First-principles data

Compound & Symmetry & Method & Remark & Formation enthalpy [eV/atom] & observed \\
\hline
NbPt8 & I4/mmm & HSE06 & doubtful: it includes the strain energy of another functional's geometry & -0.47 & - \\
CaYAuSn & F-43m & r²SCAN+SOC & doubtful: it includes the strain energy of another functional's geometry & -0.83 & - \\
Pt$_{8}$Cu$_{3}$Ag & P-4m2 & PBEsol & - & 0.23 & - \\
LaTaO$_{4}$ (lanthanum tantalate) & C2/c & MS2 & doubtful: it includes the strain energy of another functional's geometry & -3.39 & - \\
Cu$_{4}$Cd$_{2}$Si$_{2}$Te$_{3}$S$_{5}$ & Pm & r²SCAN & - & -0.44 & - \\
La2Pd2Sn & P4/mbm & PBEsol & - & -0.90 & - \\
Pt$_{5}$NiGeSi$_{2}$ & Amm2 & r²SCAN & - & -0.51 & - \\
MgCdZn$_{2}$TeSe$_{3}$ & Pm & SOGGA & doubtful: it includes the strain energy of another functional's geometry & -0.59 & - \\
IrP$_{2}$ (iridium diphosphide) & P2$_{1}$/c & HSE06 & - & -0.91 & - \\
La2RhPdGe4 & Amm2 & HSE06 & doubtful: it includes the strain energy of another functional's geometry & -0.99 & - \\
Cu$_{4}$Pt$_{4}$Au & Imm2 & r²SCAN & - & -0.10 & - \\
Rh$_{7}$Co$_{2}$ & P-31m & SevenNet-l3i5 (machine-learned potential) & not the ground state & 0.06 & - \\
TiBi$_{2}$ & Fddd & OFR2 & doubtful: it includes the strain energy of another functional's geometry & -0.18 & - \\
Zr$_{5}$Zn & P4/mmm & HSE06 & - & -0.05 & - \\
In4AlP3Sb2 & Imm2 & HSE06 & - & -0.28 & - \\
RbCl2F & Cm & PET-MAD-S 1.6 (machine-learned potential) & - & -1.50 & - \\
CuZnP$_{2}$O$_{7}$ & C2/c & PBEsol & - & -1.85 & - \\
Ru$_{2}$Cu$_{3}$Pt$_{5}$Al$_{4}$ & Amm2 & rev-vdW-DF2 & doubtful: it includes the strain energy of another functional's geometry & -0.25 & - \\
Nb$_{2}$Cr$_{3}$Si & P6$_{3}$/mmc & HSE06 & - & 0.12 & - \\
NaCu$_{4}$S$_{4}$ & P-3m1 & PET-OMat-S (machine-learned potential) & - & -0.38 & - \\
ZrNi$_{4}$P$_{2}$ & P4$_{2}$/mnm & r²SCAN+rVV10 & doubtful: it includes the strain energy of another functional's geometry & -0.86 & - \\
In$_{6}$P$_{2}$As$_{3}$Sb & P2/m & rMS-RPBEl & doubtful: it includes the strain energy of another functional's geometry & 0.03 & - \\
Y$_{2}$ZrZn$_{3}$ & P-3m1 & LDA & doubtful: it includes the strain energy of another functional's geometry & -0.28 & - \\
Sc$_{3}$Ru$_{2}$Au & P4/mmm & r²SCAN & - & -0.77 & - \\
TlCl & Fm-3m & TM & - & -1.01 & TlCl (cubic, Pm-3m): formation enthalpy = -204 kJ/mol (298 K) \\
CsLiI2 & P4/nmm & r²SCAN+rVV10 & doubtful: it includes the strain energy of another functional's geometry & -1.78 & - \\
ScVO$_{3}$ & R-3 & PBEsol & - & -2.90 & - \\
Tc$_{2}$P$_{3}$ & C2/m & PBEsol & - & -0.64 & - \\
SrI2 & Pbca & r²SCAN+D3(BJ) & - & -2.21 & formation enthalpy = -1.94 eV/atom (quoted from a thermochemical compilation) \\
RuSeTe & P2$_{1}$/c & LAK & doubtful: it includes the strain energy of another functional's geometry & -0.38 & - \\
rhombohedral indium monoselenide & - & rev-vdW-DF2 & - & -0.48 & formation enthalpy = -118 kJ/mol (at 298 K) \\
NaSmSe$_{2}$ & R-3m & GAM & doubtful: it includes the strain energy of another functional's geometry & -1.01 & - \\